First-principles data

compound & space group & case & method & remark & magnetic moment [μB/atom] & experiment \\
\hline
MgRu₂ & Fd-3m, no. 227 & - & PBE & - & 0.28 & - \\
MnGaS2I & P2/m & - & PBE+U & - & 0.00 & - \\
CrZn₃Tl₂Se₄ & P-4m2, no. 115 & - & LDA & - & 0.40 & - \\
Rb₂K₂Mn₂O₅ & P2₁/c, no. 14 & - & r²SCAN & - & 0.73 & - \\
AgInCr₄Se₈ & F-43m, no. 216 & -2.25% biaxial strain parallel to (111) & LDA & - & 0.85 & - \\
TaWCo₆ & P4/mmm, no. 123 & - & LDA & doubtful & 0.00 & - \\
MnCuP & Pnma, no. 62 & - & optB86b-vdW & - & 0.38 & - \\
BaFe2Si2O8 & P-3c1 & - & r²SCAN & - & 0.00 & - \\
Sn₂VMn₃O₈ & C2/m, no. 12 & - & PBE+U & - & 0.20 & - \\
K2CuF4 & Fmmm & - & LDA & not the ground state & 0.00 & - \\
RuCo₃Si₄ & R3, no. 146 & -1% biaxial strain parallel to (0001) & r2SCAN+rVV10 & - & 0.15 & - \\
Mn₂SeTe & P2/m, no. 10 & - & vdW-DF-cx & - & 0.00 & - \\
NaCrWS₄ & P2/m, no. 10 & - & PBEsol & - & 0.24 & - \\
AlB2-type erbium disilicide & - & -2% biaxial strain parallel to (0001) & r²SCAN & doubtful: the run may have ended in a false, metastable or unconverged electronic or spin state & 0.79 & - \\
HfZrVSe6 & - & sheet, +1% biaxial strain in its plane & LDA & - & 0.21 & - \\
CsMnBi & P4/nmm & on the lattice of RbMnBi & PBE & - & 0.00 & - \\
W₃ReS₅Se₃ & P3m1, no. 156 & - & PBE+D3(BJ) & - & 0.05 & - \\
TiTaO₄ & P-4m2, no. 115 & under an applied pressure of 4 GPa & RPBE & - & 0.15 & - \\
NiFe & Pm-3m, no. 221 & - & PBE & - & 1.75 & NiFe (alloy, Fm-3m): saturation moment per atom = 1.64 μB (magnetic induction) \\
NiIBr & - & sheet, +2% biaxial strain in its plane & r²SCAN & - & 0.67 & - \\
Fe₅Pt₂Ni₃ & P4/mmm, no. 123 & - & PBEsol & - & 1.60 & - \\
VMoS2Se2 & P-6m2 & - & LDA & - & 0.00 & - \\
Fe2Co3Pt3 & P4mm & +1% uniaxial strain along [100] & PW91 & - & 1.44 & - \\
Mn₂ZrO₄ & P4₃22, no. 95 & - & r²SCAN & - & 0.00 & - \\